Simulation summary

r2SCAN+U run on CdCoFeF6 [P42nm] finished: calculated smallest valence-to-conduction band separation at the same k-point = 1.95 eV
HSE06 run on As2O3 [P42/n] finished: calculated smallest valence-to-conduction band separation at the same k-point = 4.72 eV, bandgap calculated with spin–orbit coupling (SOC) = 4.69 eV [experiment: As2O3 (monoclinic, P21/c): band gap = 4.0 eV]
HSE06 run on Li4Co3OF11 [P1] finished: calculated smallest valence-to-conduction band separation at the same k-point = 3.35 eV
HSE06 run on RbRuH2Cl8 [P-1] finished: calculated smallest valence-to-conduction band separation at the same k-point = 1.97 eV
HSE06 run on C16H16ClNO3S [P21] finished: calculated smallest valence-to-conduction band separation at the same k-point = 4.28 eV, bandgap calculated with spin–orbit coupling (SOC) = 4.24 eV
HSE06 run on BiCrO3 [R3c] finished: calculated smallest valence-to-conduction band separation at the same k-point = 3.77 eV, bandgap calculated with spin–orbit coupling (SOC) = 3.08 eV [experiment: BiCrO3 (monoclinic distorted perovskite, C2/c): band gap = 1.4 eV (powder, soft X-ray emission and absorption)]
HSE06 run on K2PbI4 [Cmmm] finished: calculated smallest valence-to-conduction band separation at the same k-point = 3.89 eV, bandgap calculated with spin–orbit coupling (SOC) = 3.01 eV, calculated spin-orbit-corrected direct band-gap energy = 3.19 eV
HSE06 run on Rb3Sm2ErTe6 [C2/m] (remark: 4f levels left out) finished: calculated smallest valence-to-conduction band separation at the same k-point = 2.55 eV